First-principles data

Formula & Space group & Functional & Computed band gap [eV] & measured \\
\hline
Al$_{32}$AsP$_{31}$ & P$\bar{4}$3m & HSE06 & 2.24 & - \\
K4Ba8SbAs3O4 & Pm & HSE06 & 1.67 & - \\
GeSe$_{2}$ (germanium diselenide) & P2$_{1}$/c & r2SCAN+D4 & 1.62 & GeSe2 (amorphous): optical gap = 2.1 eV (298 K) \\
Na$_{3}$Ga$_{2}$P$_{3}$O$_{12}$ & Ia$\bar{3}$d & HSE06 & 6.46 & - \\
UGdLaO$_{6}$ & Imm2 & HSE06 & 3.24 & - \\
Gd3InS6 & Pnnm & HSE06 & 1.83 & - \\
Pd$_{11}$YLaCa$_{11}$F$_{72}$ & P1 & r²SCAN & 2.46 & - \\
Bi$_{12}$NaO$_{20}$ & I23 & r²SCAN & 0.00 & - \\
Ga$_{2}$HgSe$_{2}$S$_{2}$ & P$\bar{4}$m2 & HSE06 & 1.22 & - \\
Na$_{4}$Al$_{3}$Ge$_{3}$O$_{13}$H & R3c & HSE06 & 5.35 & - \\
CdTe (cadmium telluride) & Pnnm & HSE06 & 1.64 & CdTe (F-43m): band gap = 1.47 eV (300 K) \\
K3YSc2Se2S4 & C2/m & HSE06 & 2.79 & - \\
SiSe$_{2}$ (silicon diselenide) & P4$_{2}$/nmc & HSE06+D3 & 1.80 & SiSe2 (phase not stated): band gap = 2.4 eV \\
ZnTiN2 & Cc & HSE06 & 3.01 & - \\
NaLiBe3O4 & P-1 & HSE06 & 7.63 & - \\
PbBiO$_{5}$I & Aem2 & HSE06 & 1.39 & - \\
Ga$_{2}$SrTe$_{4}$ & I422 & DD-r2SCANH with spin-orbit coupling & 0.89 & Ga2SrTe4 (I4/mcm): band gap = 0.93 eV (powder, 295 K, diffuse reflectance) \\
ReCuCl$_{4}$ & P6$_{3}$/mmc & HSE06 & 1.10 & - \\
ReBeON$_{2}$H & Pm & HSE06 & 1.24 & - \\
PtCa$_{2}$Si & Cmcm & HSE06 & 0.00 & - \\
Cs₂ZnTe₂ & C2/m & HSE06 & 2.67 & - \\
Mg15AlSi15BAs24P8 & P1 & r2SCANh & 1.93 & - \\
Ag$_{12}$Te & P4/nmm & r2SCAN+rVV10 & 0.00 & - \\
RhAlBeO$_{4}$ & Pnma & HSE06 & 3.74 & - \\